In1 N5 Sc4 in Immm, uniaxial strain ∥ [001]: +1.2% | PBE0 | calculated smallest direct gap: 2.552 eV
PtPdTe2S2 in Pm | LDA (remark: doubtful: it includes the strain energy of another functional's geometry) | formation energy: -0.40 eV per atom
Mo1 Te4 W1 in P-6m2 | HSEsol | calculated smallest direct gap: 1.329 eV
CoRu3Si8 in Pm-3m | PET-OMat-S (machine-learned potential) | formation energy: -0.32 eV per atom
EuNi4B in P6/mmm | PBE+U | volume: 12.9 Å³ per atom
TiBi2AlO6 in R3, +0.75% shear strain between [11-20] and [0001] | PBEsol | calculated band gap: 0.00 eV
Fe1 Ni3 in R-3m | PBEsol | magnetic moment: 1.10 μB per atom; vs experiment: Fe1 Ni3 (Pm-3m): saturation moment per atom 1.183 μB (magnetic induction)
Nb1 Si2 Zr1 in Pmmm, P = 7.5 GPa | PBE | volume: 16.1 Å³ per atom
Ru3Ni5Ge2Si2 in P3m1 | PBE | density of states within about 0.4 eV of the Fermi level: 0.627 states/eV per atom
Ni1 Pt1 in P-3m1 | LDA | density of states within about 0.2 eV of the Fermi level: 1.941 states/eV per atom | mean Fermi velocity: 2.326 10⁵ m/s | spin polarisation near the Fermi level: -68.09 % | largest spin moment on one atom: 0.783 μB; vs experiment: Ni0.5Pt0.5 (alloy, Fm-3m): ordered moment 0.28 μB (for Ni, magnetic diffuse neutron scattering)
Cd1 Mg1 O6 Sn2 in R3 | PBE | lattice constant a: 5.449 Å | lattice constant c: 14.64 Å | density: 6.219 g/cm³ | mean distance to the nearest neighbour: 2.091 Å | shortest distance from O to its first shell of neighbours: 2.067 Å | longest distance from O to its first shell of neighbours: 2.240 Å
Mo1 S3 Se1 W1 in P3m1 | rev-vdW-DF2 | electron effective mass: 0.74 electron masses
Si3P4 in Fd-3m | PBEsol | volume: 16.9 Å³ per atom
rhombohedral BaTiO3 in R3m | GW (G0W0 from PBE) | calculated band gap: 4.25 eV; vs experiment: BaTiO3 (P4mm): band gap 3.05 eV (approximate value)
Se8 Ti3 Zr1 in P-4m2, -2% (100) biaxial strain | PBEsol | density of states within about 0.4 eV of the Fermi level: 0.443 states/eV per atom | energy relative to the unstrained cell: 8.407 meV/atom | mean in-plane stress, positive in tension: -2.968 GPa
Hg2 Pb1 Te4 Zn1 in Pmm2 | PBEsol (remark: doubtful: the gap is so narrow that the bands may be crossed or inverted) | calculated smallest direct gap: 0.558 eV
Ag1 Al3 Sn1 in Cm | PBEsol | volume: 18.6 Å³ per atom
Bi1 Sb1 Sn1 Te4, free-standing 2D crystal | PBEsol | lattice constant a: 4.330 Å | lattice constant b: 7.518 Å | mean distance to the nearest neighbour: 3.035 Å | height between the outermost atoms: 11.12 Å | shortest distance from Sb to its first shell of neighbours: 2.948 Å | longest distance from Sb to its first shell of neighbours: 3.204 Å
open-framework Si (Si24) in Cmcm | PET-MAD-S 1.6 (machine-learned potential) | volume: 21.8 Å³ per atom; vs experiment: Si (Fd-3m): volume 20.02 Å³/atom (diffraction)
Nb2 Se1 Te3 in P3m1 | rev-vdW-DF2 | elastic constant C33: 48.65 GPa | elastic constant C44: 4.73 GPa | Poisson's ratio (Hill average): 0.320
Al4 Co1 Ni1 Pt2 in Pm | PBE | volume: 14.0 Å³ per atom
Ba2ZrTiO6 in P4/mmm, -2% biaxial strain in the (110) plane | PBE | lattice constant a: 4.138 Å | lattice constant c: 8.070 Å | density: 6.128 g/cm³ | mean distance to the nearest neighbour: 2.179 Å | shortest distance from Zr to its first shell of neighbours: 2.069 Å | longest distance from Zr to its first shell of neighbours: 2.109 Å
Br1 Cl1 Cs2 I4 Sn1 in I4mm | r2SCAN+D3(BJ) | electron effective mass: 0.31 electron masses
InLiSe in P4/mmm | PBE | lowest optical phonon at the zone centre (negative if imaginary): -38.95 cm⁻¹
Cd4 S1 Se2 Te1 in P3m1, -3% (0001) biaxial strain | PBEsol | strain normal to the (0001) plane: 2.747 %
calcite-type ZnCO3, (10-10) plane strained biaxially by +3%, remaining dimensions unchanged | HSE06@PBE | calculated band gap: 5.17 eV
C2 Nb1 Si2 Ti1 Zr2 in Pmm2, +0.8% (010) biaxial strain | r2SCAN | lattice constant a: 3.153 Å | lattice constant b: 5.952 Å | lattice constant c: 6.652 Å | density: 5.366 g/cm³ | mean distance to the nearest neighbour: 2.298 Å | shortest distance from C to its first shell of neighbours: 2.151 Å
Pt3NiSi4 in Cmc21 | SevenNet-0 (machine-learned potential) | bulk modulus: 166 GPa
LiFeC2O6 in R32, +1.5% uniaxial strain along [0001], other dimensions held | PBE+U | calculated band gap: 1.61 eV
Bi1 Ho1 Pt1 in P42/mmc | PBEsol | magnetic moment: 1.19 μB per atom
Ni1 O1 in Fm-3m, -0.75% (001) biaxial strain | rev-vdW-DF2 (remark: not the ground state) | density of states within about 0.2 eV of the Fermi level: 0.921 states/eV per atom | mean Fermi velocity: 3.586 10⁵ m/s | spin polarisation near the Fermi level: -20.86 % | largest spin moment on one atom: 0.872 μB | energy relative to the unstrained cell: 0.081 meV/atom | mean in-plane stress, positive in tension: -1.418 GPa; vs experiment: unstrained Ni1 O1 (Fm-3m): ordered moment 1.9 μB (for Ni)
GeSn2S3Se3 in Cm | r2SCAN+rVV10 | density: 5.035 g/cm³ | mean distance to the nearest neighbour: 2.548 Å | lattice constant a: 19.07 Å | lattice constant b: 3.668 Å | lattice constant c: 6.063 Å | β of the conventional cell: 90.30 °